Simulation summary

DFT-PBE gives Zr$_{2}$MnB$_{10}$ (No. 55) a formation energy of -0.29 eV/atom. MACE-MPA-0 (machine-learned potential) gives MgMnBi2 (P4/nmm) (remark: doubtful: it relaxed to a cell whose proportions differ from the given one's by over 8%) a formation energy of 0.10 eV/atom. DFT (LDA) predicts that RbO (No. 225) has a formation energy of -0.64 eV/atom. Experiment gives Rb2O2 (Immm) a formation enthalpy of -472 kJ/mol (298 K). DFT-PBE gives BaSrHfSnO$_{6}$ (No. 216) (remark: doubtful: it includes the strain energy of another functional's geometry) a formation energy of -2.79 eV/atom. SevenNet-l3i5+D3(BJ) (machine-learned potential) predicts that ScInAlN$_{3}$ (No. 44) has a formation energy of -0.99 eV/atom. revPBE predicts that InW$_{3}$ (No. 225) (remark: doubtful: it includes the strain energy of another functional's geometry) has a formation energy of 0.63 eV/atom. optB88-vdW predicts that TiC2O6 (C222) has a formation energy of -1.66 eV/atom. DFT-PBE predicts that ZrMoN2 (P-6m2) (remark: doubtful: it includes the strain energy of another functional's geometry) has a formation energy of -0.86 eV/atom. vdW-DF-C09 gives MgSc2SiO6 (P-6m2) a formation energy of -3.22 eV/atom. DFT (LDA) gives LiSc (No. 129) (P4/nmm-ordered, unlike-pair fraction 17%) (remark: doubtful: it includes the strain energy of another functional's geometry) a formation energy of 0.08 eV/atom. PET-OMat-S (machine-learned potential) gives BaCd$_{2}$P$_{2}$ (No. 164) a formation energy of -0.59 eV/atom. DFT-r2SCAN predicts that SrPd$_{2}$As$_{2}$ (No. 139) has a formation energy of -0.85 eV/atom. DFT-PBE gives PtAs$_{2}$ (No. 58) a formation energy of -0.46 eV/atom. In experiments on PtAs2 (Pa-3), the formation enthalpy is -176 kJ/mol (give or take 0.051, at 298 K, from decomposition pressures by torsion effusion). DFT-PBE predicts that ZrMoPtSe$_{6}$ (No. 146) (remark: doubtful: it includes the strain energy of another functional's geometry) has a formation energy of -0.59 eV/atom. DFT-PBEsol predicts that GeSi$_{11}$ (No. 156) has a formation energy of 0.02 eV/atom. MACE-MPA-0 (machine-learned potential) gives GaAlO$_{3}$ (No. 161) a formation energy of -2.58 eV/atom. PET-MAD-S 1.6 (machine-learned potential) gives RbPbInP$_{2}$ (No. 115) a formation energy of -0.16 eV/atom. DFT-PBEsol gives B2 IrAl a formation energy of -0.91 eV/atom. Experimentally, it has a formation enthalpy of -185.5 kJ/mol (powder, direct synthesis calorimetry). WC gives HfTi2NbO8 (Imm2) (remark: doubtful: it includes the strain energy of another functional's geometry) a formation energy of -3.18 eV/atom. PET-MAD-S 1.6 (machine-learned potential) predicts that LiAlS$_{2}$ (No. 156) has a formation energy of -1.34 eV/atom. PET-OMat-S (machine-learned potential) predicts that CoCu$_{2}$ (No. 164) has a formation energy of 0.10 eV/atom. SevenNet-0 (machine-learned potential) gives delafossite CuInO$_{2}$ a formation energy of -1.18 eV/atom. optB88-vdW predicts that WZrSe4 (P-6m2) has a formation energy of -0.84 eV/atom. PET-OMAD-S (machine-learned potential) gives AgAl$_{3}$ (No. 194) a formation energy of 0.15 eV/atom. DFT-r2SCAN predicts that Sr2TiBiO6 (P4/mmm) has a formation energy of -2.59 eV/atom. DFT-PBE gives RbInSiO$_{4}$ (No. 173) a formation energy of -2.16 eV/atom. RPBE predicts that MgSiNSb (No. 156) has a formation energy of -0.27 eV/atom. PW91 predicts that MoReTe$_{4}$ (No. 187) (remark: doubtful: it includes the strain energy of another functional's geometry) has a formation energy of -0.04 eV/atom. PET-OMAD-S (machine-learned potential) predicts that orthorhombic YInSb2N4 (Pmm2) has a formation energy of -0.09 eV/atom. DFT-PBE gives rhombohedral Fe2BiTiO6 (R3) (remark: doubtful: it includes the strain energy of another functional's geometry) a formation energy of -1.62 eV/atom. DFT-PBE predicts that MgCd2SeTe2 (P3m1) has a formation energy of -0.66 eV/atom. SevenNet-0 (machine-learned potential) gives AgScGe2O6 (R-3) a formation energy of -1.82 eV/atom.